Calculated properties

[DSH] Ag3PS4 (Pmn21), V substituting for P, 1 in 4: calculated widest gap near the Fermi level = 2.519 eV, calculated gap between filled and empty levels = 2.519 eV; vs measured: undoped Ag3PS4 (Pmn21): band gap = 2.43 eV (powder, diffuse reflectance)